We ran r2SCAN+rVV10, at 300 K with vibrations on wurtzite AlSb and found that its mean atomic volume at T = 300 K (r²SCAN, lattice vibrations included) is 29.34 Å3/atom. In the lab, AlSb (F-43m) shows a volume of 28.86 Å³/atom (diffraction).

We ran r2SCAN, at 300 K with vibrations on YAgO2 (R-3m, no. 166) and found that its mean atomic volume at T = 300 K (r²SCAN, lattice vibrations included) is 16.60 Å3/atom.

We ran r2SCAN, at 300 K with vibrations on zinc-blende Ge0.5Si0.5 and found that its mean atomic volume at T = 300 K (r²SCAN, lattice vibrations included) is 21.45 Å3/atom.

We ran r2SCAN, at 300 K with vibrations on FeAl2N3 (I-4m2, no. 119) and found that its mean atomic volume at T = 300 K (r²SCAN, lattice vibrations included) is 10.76 Å3/atom.